DFT results

compound, symmetry, case, theory, remark, result, experimental value
lanthanum copper antimonide (LaCuSb), P6₃/mmc, -, PET-MAD-S 1.6 (machine-learned potential), -, cell volume per atom 24.8 Å^3/atom, -
Al₈AsP₃Sb₄, C2, -, PET-OMAD-S (machine-learned potential), -, enthalpy of formation -0.30 eV per atom, -
intermetallic Ti₆W₅Co, Immm, -, PBEsol, -, enthalpy of formation -0.01 eV per atom, -
zeta phase FeZn₁₃, -, -, PBEsol, -, cell volume per atom 13.7 Å^3/atom, "volume = 14.66 Å³/atom (293 K, diffraction)"
intermetallic Mg₄La₂AuAg, Amm2, -, r2SCAN, -, cell volume per atom 24.9 Å^3/atom, -
Ca2Al2S5, P-3m1, on the lattice of Ca2Al2Se5, LDA, -, CBM effective mass 0.28 m0, -
rhodium iron nickel oxide (RhFeNi₂O₆), R3, "R3 ordering, 75% unlike pairs", r2SCAN, doubtful: two programs disagree under PBEsol, net spin moment 0.70 μB/atom, -
hafnium titanium molybdenum oxide (HfTiMo₂O₁₀), P1̄, +1.6% [001] uniaxial strain, r2SCAN+rVV10, -, calculated band gap 2.64 eV, -
Li5NBr2, Immm, +1.5% biaxial strain in the (001) plane, HSE06, -, longest Li bond length in the first coordination shell 1.971 Å; strain along the (001) plane normal -0.746 %, -
intermetallic Ti₂Cu₃, P4/nmm, -, PBEsol, -, cell volume per atom 13.3 Å^3/atom, volume = 13.67 Å³/atom (diffraction)
HfMn2Zn3, P4/mmm, -, HSEsol, not the ground state, calculated band gap 0.00 eV, -
vanadium chromium telluride (V₂CrTe₆), C2/m, -, HSE06, -, calculated band gap 0.00 eV, -
C₈H₂Cl₄O₄, C2/m, 4.5 GPa, r2SCAN+D3(BJ), -, cell volume per atom 11.8 Å^3/atom, -
rhodium palladium arsenide (RhPdAs), P6̄2m, -1% [0001] uniaxial strain, PBEsol, -, cell volume per atom 14.5 Å^3/atom, -
intermetallic Ti₂Mg₃Al₃, Pmmm, -, LDA, -, calculated band gap 0.00 eV, -
Co4GeSi, P4/mmm, on the lattice of Pt4GeSi, LDA, -, calculated band gap 0.00 eV, -